| Formula | Space group | System | Functional | Remark | Result | experiment |
|---|---|---|---|---|---|---|
| Li₄AgInPb₂ | R3̄m, No. 166 | - | PET-OMat-S (machine-learned potential) | - | formation energy per atom -0.27 eV per atom | - |
| InGa3Se3S | P3m1 | -0.8% biaxial strain in the (0001) plane | DFT (LDA) | - | cell volume per atom 23.7 Å3/atom | - |
| VCoSi | Pnma, No. 62 | biaxial ε∥ = +1.5%, (001) plane | PET-OMAD-S (machine-learned potential) | - | cell volume per atom 11.9 Å3/atom | unstrained VCoSi (Pnma): volume = 12.23 Å³/atom (293 K, diffraction) |
| Si5C4Ge | I-4m2 | +0.5% uniaxial strain along [001] | DFT (PBEsol) | - | cell volume per atom 11.9 Å3/atom | - |
| ordered AlSe₀.₅S₀.₅ | P6̄m2, No. 187 | in the Ga₂SeS lattice | PBE+D3(BJ) | - | Hill-averaged shear modulus GH 21.42 GPa; modulus of elasticity (Hill average) 53.45 GPa; elastic tensor component C11 96.33 GPa; elastic tensor component C12 25.31 GPa; elastic tensor component C13 13.01 GPa | - |
| Fe₂PtPd | P4/mmm, No. 123 | antiferromagnetic order between adjacent (100) planes | DFT (PBEsol) | - | density of states within about 0.4 eV of the Fermi energy 1.550 states/eV per atom; largest on-site spin moment 2.709 μB; relative energy vs. the run started from ferromagnetic order 276.8 meV per Fe atom | - |
| SbAlN₂ | Cm, No. 8 | - | DFT (PBEsol) | - | mean Sb-site bond distance (CN = 4) 2.351 Å | - |
| L12 TiCo3 | Pm-3m | - | DFT (r2SCAN) | - | density of states within about 0.2 eV of the Fermi energy 1.155 states/eV per atom; average band velocity magnitude at EF 2.553 10⁵ m/s | - |
| Pb2TeS | Fmmm | at 4 GPa | DFT (PBEsol) | - | theoretical E_gap 0.00 eV | - |
| Sc₂Ge₂Te₅ | P3̄m1, No. 164 | - | DFT (PBEsol) | - | theoretical lowest direct bandgap 0.834 eV | - |
| HfTiV₂O₈ | P2, No. 3 | biaxial ε∥ = -1.6%, (001) plane | DFT (PBE) | - | longest V bond length in the first coordination shell 2.018 Å; strain perpendicular to the (001) plane 2.162 % | - |
| epsilon-FeSi | P213 | - | LAK | - | theoretical E_gap 0.58 eV | band gap = 0.06 eV (B20, approximate value) |
| GeSi₂O₆ | C2, No. 5 | biaxial ε∥ = -0.5%, (001) plane | DFT (PBE) | - | theoretical E_gap 4.58 eV | - |
| CuGaOS | P3m1 | - | DFT (PBEsol) | - | cell volume per atom 14.8 Å3/atom | - |
| KLiSe | P4/nmm | +1.6% uniaxial strain along [100] | PBE+D4 | - | static dielectric constant ε0 8.5 | - |
| Gd2FeIn8 | P4/mmm | - | PBE+U | - | net magnetization 1.18 μ_B/atom | - |
| Ag₂BaMgP₂O₈ | P3̄m1, No. 164 | - | HSE06@PBE | - | theoretical E_gap 4.05 eV | - |
| Cu₂PbGeS₄ | I4̄, No. 82 | +2.4% (001) biaxial strain, out-of-plane dimension fixed | DFT (PBEsol) | doubtful | conduction-band effective mass 0.45 m₀ | - |
| LaPt3Ga2 | P6/mmm | +2% biaxial strain in the (0001) plane | DFT (r2SCAN) | - | density of states within about 0.2 eV of the Fermi energy 0.358 states/eV per atom; strain energy 11.79 meV/atom; avg. in-plane stress (+ = tension) 4.925 GPa | - |
| alpha-Sn | Fd-3m | - | DFT (PBE) | without LO-TO splitting | highest-frequency Γ mode without LO–TO splitting 174 cm⁻¹ | Sn (diamond cubic (alpha-Sn), Fd-3m): highest zone-centre phonon = 198 cm⁻¹ (film, 300 K, Raman spectroscopy) |
| beta′-MgAg | - | - | PW91 | - | density of states within about 0.2 eV of the Fermi energy 0.289 states/eV per atom; average band velocity magnitude at EF 13.03 10⁵ m/s; Hill-averaged shear modulus GH 30.80 GPa; modulus of elasticity (Hill average) 80.10 GPa; elastic tensor component C11 85.52 GPa; direction-averaged ωp 8.505 eV | C11 = 84 GPa (B2, single crystal, 298 K) |
| LaGaO₃ (lanthanum gallate) | Imma, No. 74 | biaxial ε∥ = -1.6%, (010) plane | DFT (PBEsol) | - | theoretical lowest direct bandgap 3.715 eV | unstrained LaGaO3 (Pnma): band gap = 4.4 eV |
| MgS | P63mc | -1.2% biaxial strain in the (0001) plane | PET-OMAD-S+D3(BJ) (machine-learned potential) | - | strain energy 1.714 meV/atom; avg. in-plane stress (+ = tension) -1.099 GPa | - |
| Ti₆CoCu | P6̄m2, No. 187 | - | MACE-MPA-0 (machine-learned potential) | - | cell volume per atom 15.2 Å3/atom | - |